Computed values

Task: estimate the DFT (PBE) result for Pt$_3$PdGeSi$_3$ [Pm] (+1.6% (001) biaxial strain).
Answer: volume per atom 15.9 Å³ per atom

Q: What does PBE+D3(BJ) give for beta-LiPb [Pm-3m]?
A: The density of states N(E) averaged over approximately E$_F$ ± 0.2 eV is 0.337 states/eV per atom, the mean Fermi speed is 14.11 10⁵ m/s, the Hill shear modulus is 14.48 GPa, the isotropic Young's modulus in the Voigt–Reuss–Hill (VRH) scheme is 38.62 GPa, the elastic stiffness constant C$_{11}$ is 53.07 GPa and the elastic stiffness constant C$_{12}$ is 31.48 GPa.

Q: What does DFT (PBEsol) give for CdZn$_3$Te$_4$ [Cm]?
A: The smallest first-neighbour distance of cadmium is 2.774 Å and the largest Cd–ligand distance in the first coordination shell is 2.795 Å.

Q: What does revPBE+D3(BJ) give for CsRbGe2Cl6 [Pm] (remark: doubtful)?
A: The hole eff. mass (directional harmonic avg.) is 2.215 m_e.

As measured, Li3Sb (P63/mmc) has a band gap of 1.0 eV (hexagonal, n-type photocathode).
Task: estimate the B3PW91 result for hexagonal Li3Sb [P63/mmc].
Answer: calculated band gap E$_g$ 1.51 eV

Q: What does DFT-LDA give for VSnTe4 [P2/m]?
A: The magnetization M is 0.00 μB per atom.

Task: estimate the DFT-LDA result for GeBi2Sb2S7 [P3m1] (remark: doubtful: it includes the strain energy of another functional's geometry).
Answer: E$_{form}$ -0.40 eV/atom

Task: estimate the MACE-MPA-0+D3(BJ) (machine-learned potential) result for SnPbSi$_2$O$_8$ [Imm2] (remark: without LO-TO splitting).
Answer: highest phonon wavenumber at q = 0 (without LO–TO splitting) 814 cm⁻¹

Task: estimate the r2SCAN meta-GGA result for SbNi6AsO12 [F-43m].
Answer: maximum local spin moment 1.480 μ_B

Task: estimate the HSE06@PBE result for a 2D sheet of Bi$_2$InSbTe$_6$.
Answer: calculated E$_g$ (direct) 1.220 eV

In experiments on TaC (Fm-3m), the bulk modulus is 344 GPa (room-temperature experiment of Brown et al. 1966).
Q: What does r2SCAN meta-GGA give for TaC [F-43m]?
A: The bulk modulus B$_0$ is 237 GPa.

Task: estimate the DFT (PBEsol) result for a 2D sheet of Sb$_2$SeTe$_2$.
Answer: calculated E$_g$ (direct) 0.848 eV

Task: estimate the DFT (PBE) result for LuMnIn$_2$Ga$_2$ [Cmcm].
Answer: cell parameter a 4.407 Å, b 18.72 Å and unit cell dimension c 6.120 Å

Task: estimate the DFT (PBE) result for Cd2Hg2S3Se [R3m].
Answer: volume per atom 27.4 Å³ per atom

Q: What does r2SCAN meta-GGA give for Ge$_3$Si [R3m]?
A: The volume per atom is 22.1 Å³ per atom.

Task: estimate the DFT (PBE) result for PdPtGeSi [Pm].
Answer: density of states N(E) averaged over approximately E$_F$ ± 0.2 eV 0.241 states/eV per atom

In experiments on unstrained PbCO3 (Pnma), the volume is 13.54 Å³/atom (diffraction).
Q: What does r2SCAN+rVV10 give for cerussite (PbCO$_3$) (+1% (001) biaxial strain)?
A: The volume per atom is 13.0 Å³ per atom.

Q: What does PET-OMat-S (machine-learned potential) give for ZrGeSi4N8 [I-4] (remark: without LO-TO splitting)?
A: The highest phonon wavenumber at q = 0 (without LO–TO splitting) is 911 cm⁻¹.

Task: estimate the r2SCAN meta-GGA result for Ru$_3$Ir$_2$Co [P-3m1] (under uniaxial strain of -0.75% in the [0001] direction).
Answer: density of states N(E) averaged over approximately E$_F$ ± 0.2 eV 0.976 states/eV per atom, spin polarisation near the Fermi level -6.98 % and maximum local spin moment 1.879 μ_B

Q: What does PET-OMat-S (machine-learned potential) give for WTi3Si4 [Pm]?
A: The volume per atom is 14.6 Å³ per atom.

Task: estimate the PET-OMAD-S (machine-learned potential) result for Ge$_3$SiO$_8$ [Cmmm] (+1% (001) biaxial strain).
Answer: volume per atom 9.1 Å³ per atom

In experiments on unstrained PbSe (Fm-3m), the volume is 28.67 Å³/atom (298 K, diffraction).
Task: estimate the DFT (PBE) result for clausthalite (PbSe) (under uniaxial strain of -3% in the [111] direction).
Answer: volume per atom 29.8 Å³ per atom

In the lab, unstrained CuO (monoclinic tenorite, C2/c) shows a highest zone-centre phonon of 633.5 cm⁻¹ (powder, in situ Raman).
Q: What does PET-OMat-S (machine-learned potential) give for CuO [P4$_2$/mmc] (+1% (001) biaxial strain) (remark: without LO-TO splitting)?
A: The highest phonon wavenumber at q = 0 (without LO–TO splitting) is 521 cm⁻¹.

Q: What does GLLB-SC give for Cd$_3$ZnS$_4$ [Pm] (same cell size and shape as Cd$_3$ZnSe$_4$)?
A: The hole eff. mass (directional harmonic avg.) is 0.471 m_e.

Q: What does DFT (PBEsol) give for L10 TiGa (uniaxial ε_[001] = +2.4%, ε$_⊥$ = 0)?
A: The lowest q = 0 optical phonon frequency ν$_{opt}$ (minus sign if imaginary) is 186.8 cm⁻¹.

Q: What does HSE06@PBE give for a sheet of W2MoS6 (+2.4% uniaxial strain in its plane, at right angles to a shortest lattice vector)?
A: The calculated band gap E$_g$ is 2.32 eV.

Task: estimate the DFT (PBE) result for PtCu$_2$ [C2/m] (+3% (001) biaxial strain).
Answer: volume per atom 13.8 Å³ per atom

Q: What does MACE-MPA-0 (machine-learned potential) give for Ir$_2$Sb [Fm-3m]?
A: The bulk modulus B$_0$ is 181 GPa.

Q: What does HSE06@PBE give for SnSi$_4$C$_5$ [P3m1] (+0.75% (0001) biaxial strain)?
A: The calculated band gap E$_g$ is 1.79 eV.

Q: What does HSE06 hybrid DFT give for a 2D sheet of Bi$_2$S$_3$ (+2% equibiaxial in-plane strain)?
A: The calculated band gap E$_g$ is 2.01 eV.

Task: estimate the PBEsol0 result for LuScAl$_2$O$_6$ [I-42m].
Answer: calculated band gap E$_g$ 5.48 eV

Q: What does DFT (PBE) give for a 2D sheet of SnMgO$_2$ (uniaxial strain of +3% parallel to the shortest primitive vector)?
A: The ⟨d$_{NN}$⟩ is 2.063 Å, the z$_{max}$ − z$_{min}$ of the atomic positions is 1.459 Å, the smallest first-neighbour distance of tin is 2.259 Å, the largest Sn–ligand distance in the first coordination shell is 2.273 Å and the transverse in-plane strain ε$_{trans}$ is -2.051 %.